Measurements on NdCrO4 (I41/amd) find an ordered moment of 0.66 μB (for Cr, 2 K, powder neutron diffraction). With r²SCAN+U, we obtain for zircon-type NdCrO4 (remark: 4f moments left out) a maximum local magnetic moment of 0.75 μ_B, a spontaneous magnetization of 0.00 T and an energy of the lowest non-ferromagnetic order relative to the ferromagnetic state of -10 meV per magnetic atom. Calculations on Ba2MgCu2 (space group R-3m) with r2SCAN yield a maximum local magnetic moment of 0.06 μ_B and a Fermi-level spin polarization magnitude of 16 %. Calculations on GdAgSe2 (space group R-3m) with r2SCAN yield a maximum local magnetic moment of 6.98 μ_B, a spontaneous magnetization of 0.00 T and an energy of the lowest non-ferromagnetic order relative to the ferromagnetic state of -3 meV per magnetic atom. With r²SCAN+rVV10, we obtain for Ti7Bi (space group Cmmm) a maximum local magnetic moment of 1.16 μ_B, a spontaneous magnetization of 0.00 T and a Fermi-level spin polarization magnitude of 0.00 %. Calculations on TbCrTeO6 (space group P-31c) with r²SCAN+rVV10 (remark: 4f moments left out) yield a maximum local magnetic moment of 2.39 μ_B, a spontaneous magnetization of 0.00 T and an energy of the lowest non-ferromagnetic order relative to the ferromagnetic state of -8 meV per magnetic atom. Calculations on Y2MnSi2 (space group C2/m) with r2SCAN yield a maximum local magnetic moment of 3.48 μ_B, a spontaneous magnetization of 0.00 T, a Fermi-level spin polarization magnitude of 0.00 % and an energy of the lowest non-ferromagnetic order relative to the ferromagnetic state of -147 meV per magnetic atom. Calculations on Mg7NbO6(O2)5 (space group R3) with r2SCAN yield a maximum local magnetic moment of 0.71 μ_B and a spontaneous magnetization of 0.00 T. Calculations on V6CoSi (space group Pm-3) with r2SCAN yield a maximum local magnetic moment of 0.78 μ_B, a spontaneous magnetization of 0.00 T, a Fermi-level spin polarization magnitude of 0.00 % and an energy of the lowest non-ferromagnetic order relative to the ferromagnetic state of -6.6 meV per magnetic atom.